How well do first-principles methods describe Cu3V4S8 (Cm)?

Volume
- experiment: 16.02 Å³/atom (diffraction)
- calculated, DFT (r2SCAN): 16.84 Å³/atom